Measurements on Cu2PbO2 (C2/c) find a band gap of 1.7 eV (powder, optical measurement). HSE03 gives Cu2PbO2 (C2/c, monoclinic) a theoretical minimum direct energy gap of 1.538 eV.
LDA gives Sr2TiNbO6 (P4/mmm, tetragonal) (-3% (001) biaxial strain) a density of states within about 0.2 eV of the Fermi energy of 0.197 states/eV per atom.
r²SCAN gives Ge2SiN4 (I-42d, tetragonal) (-2.25% (100) biaxial strain) a cell volume per atom of 10.5 Å3/atom.
GFN1-xTB (tight binding) predicts that PbSi9 (I-4, tetragonal) (remark: doubtful: the gap is so narrow that the bands may be inverted) has an electron band mass of 0.66 m₀.